Crystal & Symmetry & Case & Method & Remark & Result & experiment \\
\hline
Ta2Pb & I4/mmm & -2.4% biaxial strain in the (110) plane & TM & - & density of states within about 0.2 eV of the Fermi energy 0.397 states/eV per atom; Fermi-surface average of v$_F$ 5.172 10⁵ m/s; strain energy E$_s$ 25.91 meV atom⁻¹; avg. in-plane stress (+ = tension) -9.344 GPa & - \\
YCaAsS & R3m, rhombohedral & - & LC-ωPBE & - & theoretical lowest direct band-gap energy E$_{dir}$ 6.267 eV & - \\
AuMnSc$_2$C & P4/mmm, tetragonal & - & MACE-MPA-0 (machine-learned potential) & not the ground state & compression modulus 89 GPa & - \\
Fe2Co3Pd & P4mm & - & GAM & - & theoretical energy band gap 0.00 eV & - \\
Pb$_5$S$_4$Te & R-3m, rhombohedral & +2% biaxial strain in the (11-20) plane, other dimensions held & PET-OMat-S (machine-learned potential) & without LO-TO splitting & ω$_{max}$(Γ) 214 1/cm & - \\
AgHgBi2As2 & Pm & - & DFT-PBEsol & - & density of states within about 0.2 eV of the Fermi energy 0.358 states/eV per atom & - \\
Cd$_3$SnTe$_4$ & I-42m, tetragonal & - & DFT-PBEsol & - & theoretical energy band gap 0.60 eV & - \\
BaTiAs2O8 & P-3 & - & DFT-HSE06 & doubtful: two programs disagree under PBEsol & c-axis lattice parameter 7.706 Å & - \\
RuMgO$_4$F & C2/m, monoclinic & - & DFT-r2SCAN & - & F–neighbour distance averaged over the 2 closest atoms 1.915 Å & - \\
IrRuCuAl & F-43m & - & DFT-HSE06 & - & density of states within about 0.2 eV of the Fermi energy 0.904 states/eV per atom; Fermi-surface average of v$_F$ 4.284 10⁵ m/s & - \\
SnGe$_3$S$_3$Te & Pm, monoclinic & - & DFT-HSE06 & - & theoretical energy band gap 0.85 eV & - \\
AlN & P4$_2$/mnm, tetragonal & - & DFT-PBEsol & without LO-TO splitting & ω$_{max}$(Γ) 806 1/cm & AlN (F-43m): highest zone-centre phonon 646 cm⁻¹ (film, infrared spectroscopic ellipsometry) \\
MgCu$_2$SiSe$_2$Te$_2$ & Fmm2, orthorhombic & - & DFT-r2SCAN & - & E$_f$ -0.47 eV per atom & - \\
SnNi$_6$Hf & P4/mmm, tetragonal & - & r²SCAN+SOC & - & theoretical energy band gap 0.00 eV & - \\
Sn$_3$Cd$_2$O$_8$ & C2/m, monoclinic & - & r²SCAN0 & - & theoretical lowest direct band-gap energy E$_{dir}$ 4.183 eV & - \\
Cu$_2$Sr$_2$SiGe & P-6m2, hexagonal & - & HISS & - & theoretical energy band gap 0.00 eV & - \\
NiAsS & Pmn2$_1$, orthorhombic & - & r²SCAN+rVV10 & - & E$_f$ -0.44 eV per atom & - \\
YCrF6 & Fm-3m & - & r²SCAN+rVV10 & - & E$_f$ -3.76 eV per atom & - \\
In$_2$CdSeTe$_3$ & P1, triclinic & - & DFT-r2SCAN & - & density 5.502 g/cm³; nearest-neighbor distance averaged over all atoms 2.714 Å; lattice parameter a 6.259 Å; length of lattice vector b 6.283 Å; c-axis lattice parameter 7.560 Å; In–neighbour distance averaged over the 4 closest atoms 2.766 Å & - \\
GeSi5 & I-4m2 & at 1 GPa & DFT-r2SCAN & - & lowest q = 0 optical phonon frequency ν$_{opt}$ (minus sign if imaginary) 115.5 1/cm; mean κ$_{lat}$ (T = 300 K) 69.55 W m⁻¹ K⁻¹; lattice thermal conductivity perpendicular to the c axis at room temperature 74.98 W m⁻¹ K⁻¹; isotopically pure lattice thermal conductivity κ$_{pure}$ at room temperature, averaged over x, y and z 77.53 W m⁻¹ K⁻¹ & - \\
Ga$_3$In$_2$As$_2$Sb$_3$ & R3m, rhombohedral & -1% biaxial strain in the (10-10) plane & DFT-HSE06 & - & strain energy E$_s$ 2.184 meV atom⁻¹; avg. in-plane stress (+ = tension) -1.215 GPa & - \\
CuPSe & Pmn2$_1$, orthorhombic & - & vdW-DF2 & - & E$_f$ -0.01 eV per atom & - \\
Ni2Ga2Sn & P-3m1 & - & DFT-r2SCAN & - & E$_f$ -0.24 eV per atom & - \\
HfZrPt2Ga4 & Amm2 & - & MACE-MPA-0 (machine-learned potential) & - & average volume per atom 16.9 Å³/atom & - \\
La3Bi2S & Immm & - & DFT-PBEsol & - & density of states within about 0.2 eV of the Fermi energy 0.402 states/eV per atom; G$_{VRH}$ 31.88 GPa; modulus of elasticity (Hill average) 81.39 GPa; ν$_{VRH}$ 0.277; longitudinal acoustic velocity (polycrystalline average) 3.689 km/s; aggregate shear-wave velocity V$_S$ 2.050 km/s & - \\
Ca4ZnO5 & I4 & - & HSE06+BSE & - & n(589 nm) with excitonic effects 1.992 & - \\
CaSr$_3$Te$_4$ & Cmmm, orthorhombic & - & DD-RSH-CAM+SOC & - & theoretical energy band gap 2.53 eV & - \\
HfRb$_2$Br$_4$I$_2$ & C2/m, monoclinic & - & DFT-PBEsol & - & average high-frequency dielectric constant 3.748; n$_∞$ (orientational average) 1.936 & - \\
TaRuBi & F-43m & - & DFT-PBEsol & - & conduction-band effective mass 0.20 mₑ & - \\
BaHBrCl & Pm, monoclinic & - & DFT-HSE06 & - & average volume per atom 27.3 Å³/atom & - \\
AgBaF$_6$ & R-3m, rhombohedral & - & PET-MAD-S 1.6 (machine-learned potential) & without LO-TO splitting & ω$_{max}$(Γ) 528 1/cm & - \\
AlHg$_2$AgSe$_4$ & I-42m, tetragonal & - & SevenNet-l3i5 (machine-learned potential) & without LO-TO splitting & ω$_{max}$(Γ) 321 1/cm & - \\